First-principles data

formula & space group & system & method & remark & result & observed \\
\hline
TiIrAgCu & F-43m & - & optB86b-vdW & - & formation enthalpy -0.18 eV per atom & - \\
zinc titanium nitride & #156 & - & hybrid DFT (HSE06) & - & computed bandgap 2.11 eV & - \\
SnSiP2 & #122 & on the lattice of ZnSiP2 & DFT-PBEsol & - & DOS within ~0.2 eV of E_F 0.577 states/eV per atom & - \\
Ba3SrGe2Te8 & Pm & - & DFT (r2SCAN) & without LO-TO splitting & top zone-centre optical mode 238 cm^-1 & - \\
In2ZnGeN4 & #6 & on the lattice of In2ZnSnN4 & DFT (r2SCAN) & doubtful: the gap is so narrow that the bands may be crossed or inverted & computed bandgap 0.02 eV & - \\
Be2Zn3CdSeS3Te2 & #1 & - & DFT (r2SCAN) & - & highest Γ-point phonon frequency of the simulation cell 514.8 cm^-1; formation energy referenced to the P1 phases of Be2Zn3CdSe4Te2 and Be2Zn3CdS4Te2 9.901 meV per atom & - \\
cesium oxide & #225 & on the lattice of Rb2O & hybrid DFT (HSE06) & - & computed bandgap 3.08 eV & Cs2O (R-3m): band gap = 2.0 eV (n-type) \\
CaPtCu2 & #160 & - & PET-OMat-S (machine-learned potential) & - & stiffness matrix element C44 12.21 GPa; VRH Poisson's ratio 0.305; longitudinal wave speed c_L in a polycrystal 3.495 km s⁻¹; transverse sound velocity v_t of the polycrystalline aggregate 1.852 km s⁻¹; Debye temperature from elastic constants 229.4 K & - \\
ZrTaV10 & #12 & - & r2SCAN+SOC & - & volume 14.5 Å³ per atom & - \\
LuTi2Co3 & #123 & - & r2SCAN+rVV10 & - & magnetic moment per atom 0.36 μB per atom & - \\
Zr2CrN & R-3m & - & DFT-PBEsol & - & formation enthalpy -0.63 eV per atom & - \\
SrMgBeN2 & I4mm & - & DFT (r2SCAN) & - & electron effective mass 0.22 m0 & - \\
TaMo2C & P63/mmc & - & optB88-vdW & doubtful: it includes the strain energy of another functional's geometry & formation enthalpy -0.05 eV per atom & - \\
LaAuZn2Sn & #107 & - & hybrid DFT (HSE06) & doubtful: it includes the strain energy of another functional's geometry & formation enthalpy -0.60 eV per atom & - \\
NbRuMo4 & #65 & - & SevenNet-l3i5 (machine-learned potential) & without LO-TO splitting & top zone-centre optical mode 209 cm^-1 & - \\
titanium diselenide & #227 & - & LC-ωPBE & - & computed minimum vertical band gap 3.691 eV & TiSe2 (P-3c1): band gap = 0.11 eV (film, 2 layers, 10 K, ARPES) \\
LaScPd2Ga2 & P-3m1 & - & MACE-MPA-0 (machine-learned potential) & - & formation enthalpy -0.87 eV per atom & - \\
V4Rh & #87 & - & hybrid DFT (HSE06) & - & lowest zone-center optical phonon frequency (negative if imaginary) 171.7 cm^-1 & - \\
Ga4PAs2Sb & #82 & - & hybrid DFT (HSE06) & - & volume 23.6 Å³ per atom & - \\
TaV2MoP4 & Pmm2 & - & DFT (r2SCAN) & - & λ_e-ph 0.262; average distance an electron travels between collisions at room temperature 6.030 nm & - \\
Ba2GaO4 & I4/mmm & - & hybrid DFT (HSE06) & - & DOS within ~0.2 eV of E_F 0.713 states/eV per atom & - \\
In3Ga & Pm-3m & - & PET-OMat-S (machine-learned potential) & - & lowest zone-center optical phonon frequency (negative if imaginary) 44.22 cm^-1 & - \\
GaAl4P2As3 & #119 & +0.75% uniaxial strain along [110] & GFN1-xTB (tight binding) & - & volume 21.8 Å³ per atom & - \\
VNi & #11 & - & CHGNet 0.3.0 (machine-learned potential) & - & volume 11.9 Å³ per atom & - \\